DFT results

At the HSE03 level, orthorhombic AgPdSrLa in Amm2, No. 38 shows a density of states within about 0.2 eV of the Fermi level of 0.713 states/eV per atom and a mean Fermi velocity of 4.383 10⁵ m/s.
According to r2SCAN, monoclinic V2MgS6 in C2/m, No. 12 (-1.5% (001) biaxial strain) has a volume of 23 Å³/atom.
According to PBEsol, RbI2 in C2/m (remark: without LO-TO splitting) has a highest zone-center phonon of 162 cm-1.
At the r²SCAN+SOC level, Cu2ZnSnS2Te2 in Fmm2 (at 4 GPa) shows a volume of 23 Å³/atom.
According to SevenNet-0 (machine-learned potential), trigonal LuCsS2O8 in P-3m1, No. 164 has an elastic constant C11 of 72.26 GPa, an elastic constant C12 of 35.37 GPa, an elastic constant C13 of 11.95 GPa, an elastic constant C33 of 21.66 GPa and an elastic constant C44 of -12.82 GPa.
At the PBEsol+U level, tetragonal Zn2Cd3SeTe4 in I-4m2, No. 119 shows a hole mass (harmonic mean over directions) of 0.150 m_e.
At the rev-vdW-DF2 level, tetragonal In2SeBr4 in I4/mmm, No. 139 shows a formation energy of -0.6 eV/atom.
According to PBEsol, trigonal Fe2CaBa3O9 in P-3m1, No. 164 (remark: not the ground state) has an elastic Debye temperature of 491.7 K.
At the PBEsol level, Y4As3Sb in Cmmm shows an elastic Debye temperature of 325.4 K.
At the HSE06 level, InSb-IV in Cmcm, No. 63 (under uniaxial strain of +1.2% in the [100] direction) shows a theoretical band gap of 0.0 eV. Measurements on unstrained InSb (zincblende, F-43m) find a band gap of 0.17 eV (300 K).
At the PBEsol level, 9R-RuBaO3 (uniaxial ε_[11-20] = -3.6%, ε⊥ = 0) (remark: without LO-TO splitting) shows a highest zone-center phonon of 732 cm-1. Experiment gives unstrained RuBaO3 (9-layer polytype, R-3m) a highest zone-centre phonon of 625 cm⁻¹ (single crystal, 300 K, Raman scattering).
According to HSE06, SnSiO4 in I-4 (+4.5% biaxial strain in the (001) plane) has a strain normal to the (001) plane of -3.489 %.
At the G0W0+BSE level, trigonal LiRbGeF6 in P312, No. 149 shows a binding energy of the lowest direct exciton of 3.180 eV, an energy of the lowest bright exciton of 8.629 eV and a refractive index at 589 nm with excitons of 1.389.
At the WC level, Co4N in Pm-3m (-2% uniaxial strain along [111]) shows a theoretical band gap of 0.0 eV.
According to DD-RSH-CAM, monoclinic SnCaAs2O8 in C2/m, No. 12 has a theoretical smallest direct gap of 6.707 eV.
According to LDA, tetragonal ordered ZnTe0.5Se0.5 in P-4m2, No. 115 has an energy of mixing from ZnTe and ZnSe in the F-43m structure of 24.24 meV/atom.
According to PBEsol, trigonal Mg2SiO4 in P-3m1, No. 164 (under uniaxial strain of +2.4% in the [1-100] direction) (remark: without LO-TO splitting) has a highest zone-center phonon of 954 cm-1. In experiments on unstrained Mg2SiO4 (Fd-3m), the highest zone-centre phonon is 834 cm⁻¹ (Raman).
At the N12 level, SrMg2H6 in P4/mmm (at 16 GPa) shows a lowest optical phonon at the zone centre (negative if imaginary) of -184.9 cm⁻¹, a mean electronic relative permittivity of 3.842, a long-wavelength refractive index (mean over directions) of 1.960 and a birefringence (extraordinary less ordinary index) of -0.153.
According to B3LYP, tetragonal H4NBr (under uniaxial strain of +0.75% in the [100] direction) (remark: doubtful: the step to a band edge, which was taken from another method's bands, may not hold here) has a theoretical band gap of 5.9 eV.
According to optB88-vdW, triclinic ScAsSSe3 in P1, No. 1 (remark: without LO-TO splitting) has a highest zone-center phonon of 389 cm-1.
At the r2SCAN level, orthorhombic Ni2Co2AgNb in Imm2, No. 44 (remark: doubtful) shows a bulk modulus of 191 GPa.
At the r2SCAN level, tetragonal Nb2CaSrN2O4 in I4mm, No. 107 shows a density of 4.815 g/cm³, a mean distance to the nearest neighbour of 2.024 Å, a lattice constant a of 5.479 Å, a lattice constant c of 9.318 Å, a mean distance from Sr to its 8 nearest neighbours of 2.707 Å and a mean distance from Ca to its 8 nearest neighbours of 2.645 Å.
According to PET-OMat-S (machine-learned potential), rhombohedral perovskite NbKO3 (-1% (11-20) biaxial strain) has a volume of 14 Å³/atom. As measured, unstrained NbKO3 (P4mm) has a volume of 12.98 Å³/atom (diffraction).
At the r²SCAN+rVV10 level, tetragonal Li2RuSc3 in P4/mmm, No. 123 shows a volume of 20 Å³/atom.